At the HISS level, cesium molybdenum bromide (Cs$_2$MoBr$_5$) [P4/mmm, #123] (remark: not the ground state; without LO-TO splitting) shows a top optical phonon of 228 cm-1. At the PET-OMAD-S (machine-learned potential) level, Al$_3$InAs$_2$Sb$_2$ [R3m, #160] (remark: without LO-TO splitting) shows a top optical phonon of 348 cm-1. According to PET-OMat-S (machine-learned potential), FePb$_2$O$_2$F$_2$ [I4/mmm, #139] (remark: without LO-TO splitting) has a top optical phonon of 449 cm-1. At the r2SCAN level, Zn$_4$BeSSe$_4$ [R3m, #160] (remark: without LO-TO splitting) shows a top optical phonon of 527 cm-1. According to r2SCAN, Fr$_2$AsOCl$_4$F [I4mm, #107] (under uniaxial strain of -1.6% in the [001] direction) (remark: without LO-TO splitting) has a top optical phonon of 856 cm-1. At the optB88-vdW level, SnPb$_5$S$_5$Te [P3m1, #156] (remark: without LO-TO splitting) shows a top optical phonon of 230 cm-1. According to r2SCAN, rubidium palladium mercury chloride (Rb$_2$PdHg$_2$Cl$_8$) [C2/m, #12] (+1.5% shear deformation between [010] and [001]) (remark: without LO-TO splitting) has a top optical phonon of 342 cm-1. According to PET-OMAD-S (machine-learned potential), the Rh-Pd-Cu-Al compound RhPdCuAl [F-43m, #216] ((111) in-plane biaxial strain of +1%) (remark: without LO-TO splitting) has a top optical phonon of 294 cm-1. At the WC level, Pb$_2$SnCGe$_2$ [I-4m2, #119] (remark: without LO-TO splitting) shows a top optical phonon of 403 cm-1. According to PBEsol, Sn$_2$Zr$_4$CN [P-3m1, #164] (remark: without LO-TO splitting) has a top optical phonon of 580 cm-1. At the SevenNet-l3i5 (machine-learned potential) level, ZnZrF6 [R-3] (remark: doubtful; without LO-TO splitting) shows a top optical phonon of 638 cm-1. At the PET-OMat-S (machine-learned potential) level, Ti2Mo2Ru [I4/mmm] (remark: without LO-TO splitting) shows a top optical phonon of 328 cm-1. According to HISS, TaCuGe [P63/mmc] (remark: without LO-TO splitting) has a top optical phonon of 252 cm-1. At the r2SCAN level, Hf2Nb2C3N [Pmmm] (remark: without LO-TO splitting) shows a top optical phonon of 706 cm-1. At the MACE-MPA-0+D3(BJ) (machine-learned potential) level, ZrHf$_2$SSe$_5$ [Cm, #8] ((001) in-plane biaxial strain of -1%) (remark: without LO-TO splitting) shows a top optical phonon of 295 cm-1. At the PBEsol level, magnesium cadmium zinc telluride (MgCdZn$_2$Te$_4$) [P-4m2, #115] (remark: without LO-TO splitting) shows a top optical phonon of 282 cm-1. According to PBE0-1/3, Al$_3$GaSb$_3$As [Pmm2, #25] (+1.5% (100) biaxial strain, out-of-plane dimension fixed) (remark: without LO-TO splitting) has a top optical phonon of 347 cm-1. According to LDA, AgCd2AlSe4 [I-42m] (remark: without LO-TO splitting) has a top optical phonon of 349 cm-1. At the PBEsol level, Rb2KNbO4 [I-42m] (remark: without LO-TO splitting) shows a top optical phonon of 798 cm-1. At the r2SCAN level, the Fe-Ag-Cu compound FeAg$_2$Cu [P4/mmm, #123] (remark: without LO-TO splitting) shows a top optical phonon of 212 cm-1. According to WC, wurtzite BP [P63mc] (+2.25% biaxial strain in the (11-20) plane, other dimensions held) (remark: without LO-TO splitting) has a top optical phonon of 795 cm-1. Measurements on unstrained BP (zinc blende, F-43m) find a highest zone-centre phonon of 794 cm⁻¹ (300 K, Raman scattering). According to HSE06, BaCaAs2 [P-6m2] (+2% uniaxial strain along [1-100]) (remark: without LO-TO splitting) has a top optical phonon of 229 cm-1. According to HSE06, Ra2HgSeO6 [Fm-3m] (remark: without LO-TO splitting) has a top optical phonon of 674 cm-1. At the N12 level, Hg$_5$CdS$_2$Te$_4$ [P3m1, #156] (remark: without LO-TO splitting) shows a top optical phonon of 256 cm-1. At the rVV10 level, zirconium disulfide [R-3m, #166] (remark: without LO-TO splitting) shows a top optical phonon of 333 cm-1. When ZrS2 (P-3m1) is measured, the highest zone-centre phonon is 335 cm⁻¹ (Raman at room temperature). According to PBEsol, InB$_4$NAs$_4$ [R3m, #160] ((10-10) in-plane biaxial strain of -1.2%) (remark: without LO-TO splitting) has a top optical phonon of 976 cm-1. At the MACE-MPA-0 (machine-learned potential) level, MgCd4S3Te2 [R3m] (on the lattice of MgZn4S3Te2) (remark: without LO-TO splitting) shows a top optical phonon of 346 cm-1. At the LDA level, In$_2$PSb [R3m, #160] (remark: without LO-TO splitting) shows a top optical phonon of 314 cm-1. According to rev-vdW-DF2, BaSe3 [Cmcm] (remark: without LO-TO splitting) has a top optical phonon of 252 cm-1. According to PET-OMat-S (machine-learned potential), rhodium nickel germanide (Rh$_2$NiGe) [P4/mmm, #123] (remark: without LO-TO splitting) has a top optical phonon of 253 cm-1. According to PBEsol, In$_3$Na$_3$SeS$_5$ [P31m, #157] (at 1 GPa) (remark: without LO-TO splitting) has a top optical phonon of 280 cm-1. At the PBEsol level, tantalum niobium sulfide (TaNb$_5$S$_6$) [P-31m, #162] ((0001) in-plane biaxial strain of +2%) (remark: without LO-TO splitting) shows a top optical phonon of 386 cm-1.